First-principles data

Q: What does r²SCAN give for CeNi₁₂B₆ (space group Cmc2₁)?
A: The volume per atom is 10.1 Å³/atom.
Experimentally, CeNi12B6 (Cmc21) has a volume of 10.35 Å³/atom (diffraction).

Task: estimate the r2SCAN+rVV10 result for Fr2Se3 (space group Cmc21).
Answer: energy offset between the first and second valence bands 0.00 eV

Task: estimate the r²SCAN result for VMnNi4 (space group C2/m).
Answer: average Bader volume per V atom 9.6 Å³, average Bader volume per Mn atom 10.5 Å³ and average Bader volume per Ni atom 11.8 Å³

Task: estimate the r²SCAN result for GdNi₂B₂C (space group I4/mmm).
Answer: number of 5d electrons per gadolinium atom in filled states 2.0, centroid of the occupied Gd 5d PDOS (EF = 0) -3.98 eV, number of 4f electrons per gadolinium atom in filled states 7.1, centroid of the occupied Gd 4f PDOS (EF = 0) -4.93 eV, number of 3d electrons per nickel atom in filled states 8.8 and centroid of the occupied Ni 3d PDOS (EF = 0) -2.57 eV

Task: estimate the r²SCAN result for V₉Ir (space group C2/m) (remark: metallic, and in good metals electrons carry most of the heat).
Answer: Pugh's ratio B/G 4.18, vl 5.93 km/s, transverse sound velocity 2.52 km/s, Debye sound velocity vD 2.85 km/s, θD 359 K and amorphous limit of the lattice thermal conductivity 1.1 W/m-K

Q: What does r2SCAN+rVV10 shifted to the HSE06 gap give for Tl₃Ce₂YS₆ (space group C2/m)?
A: The zero-frequency electronic refractive index is 2.35, the high-frequency dielectric constant ε∞ is 5.53, the index of refraction at 589 nm is 2.45, the birefringence in the long-wavelength limit is 0.020, the optical birefringence at 589 nm is 0.019 and the direct-transition absorption onset at α = 1 × 10⁴ cm⁻¹ is 2.76 eV.

Task: estimate the r²SCAN result for Rb2TiO3 (space group Cmcm).
Answer: E_f -2.62 eV atom⁻¹

Task: estimate the r²SCAN result for MgZr₄Pd (space group P4/mmm).
Answer: bare intraband plasma frequency ħω_p 3.29 eV, minimum unscreened plasma energy over polarizations 2.71 eV, lowest plasmon energy 14.75 eV, plasmonic quality factor −ε1/ε2 at 633 nm 0.19, solar absorptivity of the opaque material 39 % and luminous transmittance of a 10 nm thick film 19 %

Q: What does r²SCAN give for Ba₉Pt₂Au₄ (space group P3̄c1)?
A: The number of 5p electrons per barium atom in filled states is 6.0, the centroid of the occupied Ba 5p PDOS (EF = 0) is -14.31 eV, the number of 5d electrons per platinum atom in filled states is 9.5, the centroid of the occupied Pt 5d PDOS (EF = 0) is -2.89 eV, the number of 5d electrons per gold atom in filled states is 9.9 and the centroid of the occupied Au 5d PDOS (EF = 0) is -4.72 eV.

Task: estimate the r²SCAN result for YNi₃Al₂ (space group P6/mmm).
Answer: elastic stiffness constant C11 224 GPa, elastic stiffness constant C12 80.4 GPa, elastic stiffness constant C13 93.4 GPa, elastic stiffness constant C33 245 GPa and elastic stiffness constant C44 71.9 GPa

Q: What does r²SCAN give for MgRhCu (space group Imma)?
A: The volume per atom is 14.8 Å³/atom.

Q: What does r²SCAN give for CaMg₂Ni₉ (space group R3̄m)?
A: The electronic density of states at the Fermi level N(EF) is 0.75 per eV per atom.